Volume: theory against experiment

AgRuF7 (P21/c). Calculations give 13.57 Å³/atom with r2SCAN+rVV10 and 14.35 Å³/atom with r2SCAN meta-GGA. Experiment gives 14.41 Å³/atom (diffraction).

HoCoSi2 (Cmcm). Calculations give 15.85 Å³/atom with r2SCAN meta-GGA. Measurements give 15.36 Å³/atom (diffraction).

C3H6N10O2 (Pc). Calculations give 9.85 Å³/atom with r2SCAN+rVV10. Measurements give 10.40 Å³/atom (153 K, diffraction).

rock-salt EuSe. Calculations give 28.5 Å³/atom with r2SCAN meta-GGA, 25.59 Å³/atom with DFT-LDA, 29.98 Å³/atom with PBE0, 29.98 Å³/atom with HSE06 hybrid DFT, 28.5 Å³/atom with DFT (PBE), 31.24 Å³/atom with B3LYP, 28.08 Å³/atom with r2SCAN+D3 and 26.5 Å³/atom with DFT (PBEsol). Experiment gives 29.66 Å³/atom (diffraction).

C18H16MnN5O4 (P-1). Calculations give 9.32 Å³/atom with r2SCAN+rVV10 and 9.467 Å³/atom with rVV10. In the lab it is 9.96 Å³/atom (296 K, diffraction).

LiV3O8 (P21/m). Calculations give 10.96 Å³/atom with HSEsol, 11.35 Å³/atom with PBE0, 11.4 Å³/atom with rVV10, 11.8 Å³/atom with DFT (PBE), 11.22 Å³/atom with r2SCAN meta-GGA, 11.36 Å³/atom with HSE06 hybrid DFT, 10.61 Å³/atom with DFT-LDA and 11.13 Å³/atom with r2SCANh. Measurements give 11.48 Å³/atom (diffraction).

K2C2 (I41/acd). Calculations give 26.1 Å³/atom with PBE+D3, 26.29 Å³/atom with r2SCAN meta-GGA, 24.13 Å³/atom with DFT-LDA, 24.16 Å³/atom with PBEsol+D3(BJ), 25.52 Å³/atom with PET-OMAD-S (machine-learned potential), 25.66 Å³/atom with DFT (PBEsol), 26.93 Å³/atom with PET-OMat-S (machine-learned potential) and 26.42 Å³/atom with HSE06 hybrid DFT. Measurements give 26.00 Å³/atom (diffraction).

ErV2Al20 (Fd-3m). Calculations give 16.15 Å³/atom with r2SCAN meta-GGA. In the lab it is 16.63 Å³/atom (diffraction).